Within MS-B86bl, MgAu2CoC (P4/mmm) is found to have a volume of 14.4 Å³ per atom.

Li2NbF6 (P-31m) was studied in WC, where its volume equals 11.0 Å³ per atom. Experiment gives it a volume of 10.95 Å³/atom (diffraction).

cubic Pb2ScNbO6 (Fm-3m) was studied in MS0, where its volume equals 13.5 Å³ per atom.

Within r2SCAN+D3(BJ), GaSeBr7 (Pc) (+2% axial strain in the [100] direction) is found to have a volume of 33.8 Å³ per atom. Measurements on unstrained GaSeBr7 (Pc) find a volume of 33.69 Å³/atom (208 K, diffraction).

Within PET-OMat-S (machine-learned potential), LaTiP2 (R-3m) is found to have a volume of 20.6 Å³ per atom.

LaNbVSi2C (P4/mmm) (under an applied pressure of 5 GPa) was studied in PBEsol, where its volume equals 15.8 Å³ per atom.

MgZnSn2Sb4 (I-4) was studied in PET-OMAD-S (machine-learned potential), where its volume equals 32.6 Å³ per atom.

SnGe4S2Te3 (Cm) was studied in SevenNet-l3i5 (machine-learned potential), where its volume equals 26.6 Å³ per atom.